Computed values

r²SCAN predicts that cubic Sc2ReIr (No. 225) has a density of 11.62 g/cm³, an energy above competing phases of 331 meV/atom, a cohesive energy of 6.09 eV/atom and a states at Fermi level of 1.09 per eV per atom.

r²SCAN gives cubic Ca2OsH6 (No. 225) an energy of formation of -0.71 eV/atom.

r2SCAN+U gives Li2Co3NbO8 (P63mc) a density of 5.23 g/cm³ and an energy above competing phases of 36 meV/atom.

r2SCAN+rVV10 predicts that orthorhombic CsCu2GaSe3 (No. 40) has a density of 5.65 g/cm³, an energy above competing phases of 80 meV/atom and a cohesive energy of 3.55 eV/atom.

r2SCAN+rVV10 gives Sr2Zn3As2O2 (I4/mmm) a density of 5.91 g/cm³, an energy above competing phases of -12 meV/atom and a cohesive energy of 3.83 eV/atom.

r²SCAN predicts that NaEuO2 (I41/amd) has a net moment of 1.50 μB/atom.

r²SCAN gives Fe2Co6H (I4/mmm) a volume of 10.2 Å³/atom.

r²SCAN predicts that cubic RhSeI (No. 216) has a volume of 27.2 Å³/atom.

r²SCAN gives monoclinic Li2TlBO3 (No. 12) an energy of formation of -2.03 eV/atom.

r²SCAN gives orthorhombic dicalcium germanide (No. 62) an energy of formation of -0.73 eV/atom.

HSE06 predicts that rhombohedral Li4BeN2 (No. 166) has a calculated least direct gap of 3.59 eV.

DD-r2SCANH with spin-orbit coupling gives tetragonal CsLiCdTe2 (No. 119) an excess of the least direct gap over the band gap by DD-r2SCANH of 0.00 eV.

r2SCAN+rVV10 gives orthorhombic AuIn2AsTe2 (No. 21) a shear modulus of 12 GPa and a Young's modulus of 32 GPa.

r²SCAN gives tetragonal TiVCN (No. 123) an energy of formation of -1.21 eV/atom.

r²SCAN predicts that monoclinic Rb4PdC16Cl6 (No. 8) has a volume of 19.3 Å³/atom.

r2SCANh predicts that monoclinic LuHfTaO6 (No. 8) has a volume of 11.5 Å³/atom.

As measured, CuInSe2 (I-42d) has a volume of 24.24 Å³/atom (diffraction). r²SCAN gives tetragonal copper indium diselenide (No. 92) a volume of 25.9 Å³/atom.

a fit to the RPA's screening (on r2SCAN's bands) predicts that hexagonal Ca2CuZn2As3 (No. 194) has an inverse range of the screening of 1.24 Å⁻¹.

r²SCAN gives LiSn (R-3m) a net moment of 0.00 μB/atom.

PBE predicts that monoclinic SnRuS (No. 14) has a density of 7.23 g/cm³, an energy above competing phases of 67 meV/atom, a cohesive energy of 4.63 eV/atom and a states at Fermi level of 0.46 per eV per atom.

HSE06+D3 gives cubic thallium chloride (No. 225) a net moment of 0.00 μB/atom.

PBE gives V3Co (Pm-3n) a net moment of 0.00 μB/atom.

r2SCAN+rVV10 gives orthorhombic Na2In2GeS6 (No. 43) an energy of formation of -0.87 eV/atom.

r²SCAN gives GdInO3 (Pnma) a largest atomic moment of 6.85 μB, a magnetisation of 0.00 T and a lead of parallel spins over the best other order of -1 meV per magnetic atom.